Q: What does PBEsol give for BaY₂Hg₄ (Immm)?
A: The mean atomic volume is 26.8 Å3/atom.

Task: estimate the r²SCAN result for Sr₅N₂Se₂ (C2/m).
Answer: mean atomic volume 26.6 Å3/atom

Q: What does r²SCAN give for Sc₂GeTe₄ (C2/m)?
A: The mean atomic volume is 30.1 Å3/atom.

Q: What does r2SCAN+rVV10 give for SnTe₂ (P6̄m2)?
A: The mean atomic volume is 31.0 Å3/atom.

Q: What does PBEsol give for IrPt (I4₁/amd)?
A: The mean atomic volume is 14.5 Å3/atom.

Task: estimate the r²SCAN result for marcasite-type IrN₂.
Answer: mean atomic volume 9.2 Å3/atom

Q: What does HSE06 give for YAgAl (P-62m)?
A: The mean atomic volume is 21.4 Å3/atom.

Task: estimate the rVV10 result for C₆H₂₂F₄N₂Sn (P1̄).
Answer: mean atomic volume 8.4 Å3/atom

Q: What does HSE06 give for CaGeBr6 (Fm-3m)?
A: The mean atomic volume is 38.9 Å3/atom.

Task: estimate the PBEsol result for Cu₄BeZnGe₂Se₆Te₂ (Pm).
Answer: mean atomic volume 22.0 Å3/atom

Task: estimate the rVV10 result for Hf₂ReS₃Se₃ (Cm).
Answer: mean atomic volume 22.3 Å3/atom

Q: What does PBEsol give for AgSn₂Sb (P2/m) (ordered, space group P2/m, 67% unlike pairs)?
A: The mean atomic volume is 25.7 Å3/atom.

Task: estimate the SevenNet-l3i5 (machine-learned potential) result for Zn₃Hg₃S₅Se (P1).
Answer: mean atomic volume 23.9 Å3/atom

Task: estimate the rMS-RPBEl result for Cu₂NiSn (P4/mmm) (ε_[110] = -4.5%, uniaxial).
Answer: mean atomic volume 13.2 Å3/atom
As measured, unstrained Cu2NiSn (Fm-3m) has a volume of 13.26 Å³/atom (diffraction).

Q: What does r²SCAN give for LuMnRuGe2 (I-4m2)?
A: The mean atomic volume is 16.9 Å3/atom.

Task: estimate the optPBE-vdW result for ScNi₄As₂ (P4₂/mnm).
Answer: mean atomic volume 13.8 Å3/atom

Task: estimate the PET-MAD-S 1.6 (machine-learned potential) result for Ca3ScAu4 (P4/mmm) (-4.5% biaxial strain in the (001) plane).
Answer: mean atomic volume 21.5 Å3/atom

Task: estimate the r²SCAN result for BaFeSbO₆ (P312) (antiferromagnetic order between adjacent (101̄1) planes).
Answer: mean atomic volume 14.6 Å3/atom

Task: estimate the r²SCAN result for Mg₃Zn₃S₂Se₄ (P3m1) (P = 2 GPa).
Answer: mean atomic volume 22.5 Å3/atom

Task: estimate the PBEsol result for Sc₂Pt₆B (Fm3̄m).
Answer: mean atomic volume 15.0 Å3/atom

Q: What does r²SCAN give for Cr₃Cu (Cmmm)?
A: The mean atomic volume is 11.4 Å3/atom.

Q: What does r²SCAN give for FePdP (P4/nmm)?
A: The mean atomic volume is 12.7 Å3/atom.

Q: What does r2SCAN+rVV10 give for CF₂OS (P2₁/c)?
A: The mean atomic volume is 14.8 Å3/atom.

Task: estimate the r²SCAN result for Mg4RhPd2Ag (R-3m) (+3% biaxial strain in the (11-20) plane).
Answer: mean atomic volume 16.4 Å3/atom

Task: estimate the r²SCAN result for stannite Cu₂CdGeTe₄ ((001)-plane biaxial strain: -1.2%).
Answer: mean atomic volume 28.4 Å3/atom

Task: estimate the r2SCAN+D3(BJ) result for Hf₂Ti₂SnS₁₀ (C2/m) (P = 4 GPa).
Answer: mean atomic volume 19.5 Å3/atom

Q: What does MACE-MPA-0 (machine-learned potential) give for PbSrInSbO6 (F-43m)?
A: The mean atomic volume is 14.1 Å3/atom.

Task: estimate the PBEsol result for MoCoGe (Pnma) (at 6 GPa).
Answer: mean atomic volume 12.7 Å3/atom

Q: What does PBEsol give for LaNiSn₂ (Cmcm) ((001)-plane biaxial strain: -0.8%)?
A: The mean atomic volume is 22.6 Å3/atom.

Q: What does PBEsol give for Cu₈Si (I4/mmm)?
A: The mean atomic volume is 11.4 Å3/atom.

Q: What does PBEsol give for CdGa7 (Fm-3m)?
A: The mean atomic volume is 18.2 Å3/atom.

Q: What does rev-vdW-DF2 give for Ta2WMoSe8 (P-6m2)?
A: The mean atomic volume is 21.3 Å3/atom.